zinc-blende BeSe (F-43m) (+2.4% biaxial strain in the (111) plane, other dimensions held) was studied in hybrid DFT (HSE06), where its calculated band gap equals 3.50 eV. As measured, unstrained BeSe (F-43m) has a band gap of 4.2 eV. Within hybrid DFT (HSE06), Sn3TaSe6Te2 (P2/m) is found to have a calculated band gap of 0.00 eV. Within PBEsol+DMFT, Pt4NiHg (P4/mmm) is found to have a calculated band gap of 0.00 eV. β-cadmium diphosphide was studied in hybrid DFT (HSE06), where its calculated band gap equals 2.15 eV. When it is measured, the band gap is 2.06 eV (single crystal, 300 K). Within DFT (r2SCAN), ordered Zr0.25Ti0.75Si (Cm) (uniaxially strained by -2% along [100]) is found to have a calculated band gap of 0.00 eV. Zr2NiSi (P2_1/m) was studied in DFT (r2SCAN), where its calculated band gap equals 0.00 eV. SrNiSi (P4/nmm) (ε_biax = +0.5% in the (001) plane) was studied in DFT (r2SCAN), where its calculated band gap equals 0.00 eV. Within hybrid DFT (HSE06), beryllium silicon nitride (I-42d) is found to have a calculated band gap of 6.26 eV. wurtzite GaN (P63mc) (+2.4% uniaxial strain along [1-100]) was studied in PBEsol+D3, where its calculated band gap equals 1.82 eV. Experimentally, unstrained GaN (P63mc) has a band gap of 3.3 eV (298 K). YBiCu2O4 (P-3m1) (superlattice with a 1 + 1 repeat) was studied in DFT-PBEsol, where its calculated band gap equals 0.89 eV. C54 titanium disilicide (ε_biax = +1% in the (010) plane) was studied in HISS, where its calculated band gap equals 0.00 eV. Measurements on unstrained TiSi2 (face-centred orthorhombic, Fddd) find a band gap of 0 eV (a metal, no gap). alpha-strontium metasilicate (C2/c) was studied in evGW@r²SCAN, where its calculated band gap equals 7.90 eV.